DFT results

formula; space group; system; measured; method; remark; result
Ni2GeSi; Pmn21; (100) surface, 5.0 Å film; -; DFT-PBE; -; DOS within ~0.2 eV of E_F 0.500 states/eV per atom
monoclinic BiTaS₄; Cm; neutral Ta-site vacancy (VTa), periodic cell with 36 atoms; -; PBE+D3(BJ); -; DOS within ~0.4 eV of E_F 0.272 states/eV per atom
hexagonal NbMoSe₄; P6̄m2; neutral Mo-on-Nb antisite (MoNb), 24-atom supercell, referenced to the pure elements; -; PBE+D3(BJ); -; formation enthalpy 0.47 eV
TiPd2Zn; P4/mmm; (110) surface, 4.6 Å film; -; DFT-PBEsol; -; DOS within ~0.2 eV of E_F 0.684 states/eV per atom
tetragonal TaRu₂Al; P4/mmm; -; -; DFT-PBE; -; volume per atom 14.8 Å³ per atom
cubic trinickel aluminide (Ni₃Al); Fm3̄m; -; Ni3Al (L12, Pm-3m): density = 7.4 g/cm³; DFT-PBE; -; "a-axis length 5.672 Å; mass density 7.390 g/cm^3; mean nearest-neighbour distance 2.456 Å; mean nearest-neighbour (NN) distance of nickel for a coordination number of 8 2.456 Å"
(010)-oriented orthorhombic SnSi₅ surface; Imm2; 17.8 Å slab, dangling bonds saturated with H; -; DFT-PBEsol; -; surface energy referenced to the bulk and molecular H₂ 0.187 J/m²
(010)-oriented monoclinic ordered CdSe₀.₂₅Te₀.₇₅ surface; Cm; t_film = 4.6 Å; -; DFT-PBE; -; "mean nearest-neighbour distance 2.702 Å; distance between the top and bottom atomic planes of the slab 3.140 Å; min. internuclear distance 2.605 Å"
(110)-oriented zinc-blende cadmium(II) selenide surface; -; t_film = 6.6 Å; -; DFT-PBE; -; specific surface energy 0.30 J/m²
monoclinic ordered Sb₂S₁.₅Se₁.₅; Pm; -; -; DFT (LDA); doubtful: it includes the strain energy of another functional's geometry; heat of formation -0.29 eV/atom
(010)-oriented monoclinic IrPtSi₂ surface; P2₁/m; t_film = 3.6 Å; -; DFT-r2SCAN; -; E_vac − E_F 4.84 eV
ZrSn₂Se₆; -; nanosheet; -; rSCAN; -; EA 5.68 eV
gamma-CuBr; F-43m; -; band gap = 3.1 eV (zincblende, low-temperature data where available); DFT-r2SCAN; -; calculated minimum direct band gap 0.923 eV
rhombohedral BiSbS₃; R3m; -; -; rev-vdW-DF2; -; volume per atom 25.2 Å³ per atom
willemite-II trisilicon tetranitride; -; neutral N-site vacancy (VN), Si-rich limit, 28-atom supercell; -; SevenNet-0 (machine-learned potential); -; formation enthalpy 3.29 eV
(112̄0)-oriented trigonal lithium metaniobate surface; -; t_film = 5.1 Å; -; DFT-PBEsol; -; "mean nearest-neighbour distance 1.853 Å; distance between the top and bottom atomic planes of the slab 4.734 Å; min. internuclear distance 1.785 Å"
monoclinic TiNbGe₂Si₂; C2; -; -; PW91; -; DOS within ~0.4 eV of E_F 0.308 states/eV per atom
(111)-oriented antifluorite dimagnesium stannide surface; -; t_film = 7.8 Å; -; DFT-PBEsol; -; valence band maximum below the vacuum level 3.55 eV
monoclinic oxovanadium(V) phosphate (VPO₅); C2/m; neutral vanadium-site vacancy (v_V), periodic cell with 28 atoms; -; DFT-PBEsol; -; "M_tot per cell 1 μB; maximum site-projected spin moment 0.211 μB"
In2AlGaPAs3; Pmm2; -; -; DFT-PBEsol; -; calculated VBM–CBM gap 0.43 eV
(112̄0)-oriented WC-type tantalum(III) nitride surface; -; t_film = 5.9 Å; TaN (phase not stated): work function = 4.3 eV (film, approximate, gate metal); DFT-PBEsol; -; E_vac − E_F 4.42 eV
Bi2Sb2Te3Se3; -; sheet; -; LAK; -; EA 4.58 eV
alpha-ditantalum carbide; P3̄m1; Ti-for-Ta substitution (TiTa), 1 of 18 replaced; -; PET-MAD-S 1.6 (machine-learned potential); -; substitution energy E_sub -0.24 eV
2H-molybdenum(IV) telluride; -; nanosheet, 1-layer-thick film; MoTe2 (P63/mmc): electron affinity = 4.14 eV (film, 5.6 nm, UPS valence edge combined with the Tauc gap); DFT-PBE; -; EA 3.74 eV
Pt2GeSi; Pmc21; -; -; PET-OMat-S (machine-learned potential); -; volume per atom 16.1 Å³ per atom
rhombohedral NbW₄; R3̄m; -; -; PW91; -; DOS within ~0.2 eV of E_F 0.413 states/eV per atom
(010)-oriented orthorhombic ordered Sc₀.₅In₀.₅N surface; Pmmn; t_film = 4.6 Å; -; DFT-r2SCAN; -; specific surface energy 1.08 J/m²
rhombohedral ordered Na₀.₇₅Li₀.₂₅I; R3̄m; -; -; DFT-PBE; -; "a-axis length 4.517 Å; cell parameter along the c axis 44.65 Å; mass density 3.686 g/cm^3; mean nearest-neighbour distance 3.184 Å; min. internuclear distance 3.094 Å"
cubic ordered HgTe₀.₇₅S₀.₂₅; P4̄3m; Cl-for-Te substitution (ClTe), 1 of 12 replaced; -; DFT-PBEsol; -; substitution energy E_sub -0.31 eV
KNbO3; Amm2; neutral O vacancy (5-fold site), 30-atom cell, from the pure elements; -; DFT-r2SCAN; -; formation enthalpy 6.24 eV
rhombohedral diiron trioxide (Fe₂O₃); R3̄c; (0001) face, t_film = 6.6 Å; -; DFT-PBE; -; "DOS within ~0.2 eV of E_F 0.779 states/eV per atom; degree of spin polarisation around E_F -99.04 %; maximum site-projected spin moment 3.567 μB"
ilmenite magnesium metastannate; -; -; -; DFT-r2SCAN; -; conduction-band effective mass 0.32 m₀